{"formula": "EuMg5", "sg": "F-43m", "xc": "HSE12s", "volume per atom [Å³/atom]": 27, "experiment": "EuMg5 (P63/mmc): volume 28.07 Å³/atom (diffraction)"}
{"formula": "CaYSe2", "sg": "R-3m", "xc": "LAK", "volume per atom [Å³/atom]": 25}
{"formula": "3R-tantalum disulfide", "sg": "R3m", "case": "-0.5% uniaxial strain along [1-100]", "xc": "r2SCAN+D3(BJ)", "volume per atom [Å³/atom]": 19, "experiment": "unstrained TaS2 (Fmm2): volume 35.06 Å³/atom (diffraction)"}
{"formula": "Ir4Ni2Pd3", "sg": "Immm", "xc": "PBEsol", "volume per atom [Å³/atom]": 13}
{"formula": "Ca3CdZn2N2As2", "sg": "Pm", "xc": "PET-OMat-S (machine-learned potential)", "volume per atom [Å³/atom]": 19}
{"formula": "Ni2MnGa", "sg": "I4/mmm", "case": "at 15 GPa", "xc": "LDA", "volume per atom [Å³/atom]": 11}
{"formula": "MoPO5", "sg": "C2/c", "case": "at 2 GPa", "xc": "MACE-MPA-0 (machine-learned potential)", "volume per atom [Å³/atom]": 13, "experiment": "MoPO5 (Cc) at ambient pressure: volume 12.23 Å³/atom (300 K, diffraction)"}
{"formula": "spinel titanium disulfide", "case": "-0.8% uniaxial strain along [001]", "xc": "PBEsol", "volume per atom [Å³/atom]": 18, "experiment": "unstrained TiS2 (C2/m): volume 39.12 Å³/atom (diffraction)"}
{"formula": "ScTi3P2", "sg": "I4mm", "xc": "MS-PBEl", "volume per atom [Å³/atom]": 16}
{"formula": "ordered ScZn2.5Hg0.5", "sg": "Amm2", "xc": "r2SCAN", "volume per atom [Å³/atom]": 17}
{"formula": "Co11Si5", "sg": "Pm-3m", "xc": "r2SCAN+rVV10", "volume per atom [Å³/atom]": 10}
{"formula": "ordered Hf0.5Zr0.5Cr2", "sg": "P-3m1", "xc": "HSE06", "volume per atom [Å³/atom]": 15}
{"formula": "boron selenide (B2Se3)", "sg": "P3_121", "xc": "r2SCAN", "volume per atom [Å³/atom]": 22}
{"formula": "ordered BaHf0.5Zr0.5F6", "sg": "C222", "xc": "r2SCAN", "volume per atom [Å³/atom]": 15}
{"formula": "Ti2MoN3", "sg": "Immm", "case": "at 6 GPa", "xc": "PET-OMat-S (machine-learned potential)", "volume per atom [Å³/atom]": 10}
{"formula": "CaCoPtSi2", "sg": "I-4m2", "xc": "r2SCAN", "volume per atom [Å³/atom]": 16}
{"formula": "Pd4AuNiSn4", "sg": "Pm", "xc": "r2SCAN+rVV10", "volume per atom [Å³/atom]": 18}
{"formula": "Xe", "sg": "P63/mmc", "xc": "SevenNet-l3i5+D3(BJ) (machine-learned potential)", "volume per atom [Å³/atom]": 62}
{"formula": "NaPbRhH6", "sg": "F-43m", "xc": "BEEF-vdW", "volume per atom [Å³/atom]": 12}
{"formula": "C8H7BrO2", "sg": "P-1", "case": "-1% biaxial strain in the (001) plane", "xc": "PET-OMAD-S+D3(BJ) (machine-learned potential)", "volume per atom [Å³/atom]": 10, "experiment": "unstrained C8H7BrO2 (P-1): volume 10.70 Å³/atom (173 K, diffraction)"}
{"formula": "SnCd3SeTe3", "sg": "R3m", "xc": "r2SCAN", "volume per atom [Å³/atom]": 36}
{"formula": "Cu2BiAlSe4", "sg": "I-42m", "xc": "r2SCAN", "volume per atom [Å³/atom]": 24}
{"formula": "HfSnPtSe6", "sg": "R3", "case": "at 3 GPa", "xc": "HSE06+D3", "volume per atom [Å³/atom]": 23}
{"formula": "FePd5Sb", "sg": "P4/mmm", "xc": "MACE-MPA-0 (machine-learned potential)", "volume per atom [Å³/atom]": 17}